First-principles data

Q: What does DFT (PBEsol) give for orthorhombic Ag4 Cd1 [#71]?
A: The N(E) within ~0.2 eV of E_F is 0.275 states/eV per atom.

Experimentally, TaSe2 (P63/mmc) has a band gap of 0 eV (a metal, no gap).
Task: estimate the HSEsol+SOC result for TaSe2 [R-3m].
Answer: calculated energy band gap 0.0 eV

Task: estimate the HSE06 hybrid DFT result for rhombohedral Cl6 Cs1 In1 K1 Sc1 [#146].
Answer: calculated energy band gap 3.8 eV

Task: estimate the DFT-LDA result for Cd3Sn3S2Se4 [P-3m1] (remark: doubtful: it includes the strain energy of another functional's geometry).
Answer: heat of formation -0.4 eV atom⁻¹

Q: What does AM05 give for monoclinic Bi1 Cs2 Sc1 Te4 [#10]?
A: The heat of formation is -0.9 eV atom⁻¹.

Task: estimate the DFT-LDA result for tetragonal In2 Pd1 Rh1 Ti2 Zn2 [#115].
Answer: cell volume per atom 15 Å³ per atom

Task: estimate the DFT (PBEsol) result for Cd2Mg3SSe4 [R3m] (remark: without LO-TO splitting).
Answer: highest optical phonon frequency at Γ 361 cm^-1

Task: estimate the TPSS result for hexagonal As1 N1 V2 [#194].
Answer: N(E) within ~0.2 eV of E_F 0.767 states/eV per atom

Q: What does DFT (PBEsol) give for tetragonal Rh1 Ta5 [#123] (-2% isotropic strain within the (001) plane)?
A: The cell volume per atom is 17 Å³ per atom.

Q: What does EAM (force field) give for hexagonal Co3 Ni2 Pd1 [#187] (under biaxial strain of -1.5% in the (11-20) plane, other dimensions fixed) (remark: without LO-TO splitting)?
A: The highest optical phonon frequency at Γ is 327 cm^-1.

Task: estimate the r2SCAN meta-GGA result for Ti6GaN [R-3].
Answer: calculated energy band gap 0.0 eV

Task: estimate the LDA+U result for tetragonal Mn1 S2 Zn1 [#115].
Answer: directionally averaged hole effective mass (harmonic mean) 0.749 m_e, G_VRH 18.43 GPa, Hill Young's modulus E_H 46.55 GPa, maximum zone-centre vibrational frequency of the computational cell 316.8 cm^-1, largest local spin magnetic moment μ_spin 4.326 μB and Voigt-Reuss-Hill Poisson ratio ν_VRH 0.263

Q: What does HSE06 hybrid DFT give for orthorhombic O8 Si2 Ti1 Zr1 [#21] (remark: doubtful: it includes the strain energy of another functional's geometry)?
A: The heat of formation is -3.0 eV atom⁻¹.

Q: What does PET-OMat-S (machine-learned potential) give for orthorhombic Ta5 W1 [#65]?
A: The heat of formation is 0.0 eV atom⁻¹.

Q: What does HSE06 hybrid DFT give for LaNiZnGe [R3m]?
A: The cell volume per atom is 20 Å³ per atom.

Task: estimate the HSE06 hybrid DFT result for tetragonal Ga3 In1 P2 Sb2 [#115] (under biaxial strain of -3% in the (001) plane, other dimensions fixed).
Answer: calculated smallest valence-to-conduction band gap at the same k-point 0.953 eV, energy difference ΔE with respect to the unstrained lattice 22.75 meV atom⁻¹ and avg. in-plane stress (+ = tension) -5.029 GPa

Q: What does DFT-LDA give for tetragonal Cu1 Hg2 In1 Se4 [#82]?
A: The cell volume per atom is 26 Å³ per atom.

Q: What does r2SCAN meta-GGA give for LaCuMnGe2 [I-4m2] (remark: without LO-TO splitting)?
A: The highest optical phonon frequency at Γ is 246 cm^-1.

Q: What does HSE03 give for Ta3W2Co [P4/mmm]?
A: The N(E) within ~0.2 eV of E_F is 0.561 states/eV per atom.

Task: estimate the MACE-MPA-0 (machine-learned potential) result for orthorhombic Ga2 Rh1 Zn3 [#71].
Answer: bulk modulus B_0 75 GPa

Task: estimate the SevenNet-l3i5 (machine-learned potential) result for tetragonal Ag1 Ga3 Rh2 [#123] (remark: doubtful: it relaxed to a cell whose proportions differ from the given one's by over 8%; without LO-TO splitting).
Answer: highest optical phonon frequency at Γ 197 cm^-1

When Pt3 V1 (Pm-3m) is measured, the saturation moment per atom is 0.025 μB (4.2 K, high-field magnetization to 150 kOe).
Q: What does DFT-LDA give for cubic Pt3 V1 [#221] (remark: doubtful)?
A: The magnetic moment per atom is 0.3 μB per atom.

Task: estimate the DFT (PBEsol) result for orthorhombic Co1 Ni1 Ru1 W1 [#47] (under biaxial strain of +3% in the (001) plane, other dimensions fixed) (remark: without LO-TO splitting).
Answer: highest optical phonon frequency at Γ 239 cm^-1

Q: What does r2SCAN+D3(BJ) give for monoclinic O8 P2 Sn1 Sr1 [#12] (remark: doubtful)?
A: The directionally averaged hole effective mass (harmonic mean) is 2.070 m_e.

Task: estimate the PET-OMat-S (machine-learned potential) result for tetragonal In1 Ir2 Ti1 [#123].
Answer: G_VRH 78.19 GPa, Hill Young's modulus E_H 207.1 GPa, C11 268.3 GPa, C12 156.5 GPa, C13 159.4 GPa and C33 278.7 GPa

Q: What does r2SCAN meta-GGA give for CsCl-type ScCu?
A: The N(E) within ~0.4 eV of E_F is 0.694 states/eV per atom.

Q: What does DFT (PBEsol) give for BaSrIn [F-43m]?
A: The bulk modulus B_0 is 19 GPa.

Task: estimate the optPBE-vdW result for rhombohedral C1 N3 Ru1 Ti3 [#160] (remark: doubtful: it includes the strain energy of another functional's geometry).
Answer: heat of formation -1.2 eV atom⁻¹

Q: What does DFT-LDA give for rhombohedral Ag1 As1 Ba2 [#166]?
A: The lowest zone-center optical phonon frequency (negative if imaginary) is 65.85 cm^-1.

Q: What does HSEsol give for tetragonal N1 Zr2 [#141] (under biaxial strain of +4.5% in the (001) plane, other dimensions fixed)?
A: The calculated energy band gap is 0.0 eV.

Task: estimate the GW (G0W0 from HSE06) result for rhombohedral Au1 Se2 Y1 [#166].
Answer: calculated smallest valence-to-conduction band gap at the same k-point 3.764 eV

Q: What does MACE-MPA-0 (machine-learned potential) give for tetragonal Mo1 Nb1 V2 [#123]?
A: The cell volume per atom is 15 Å³ per atom.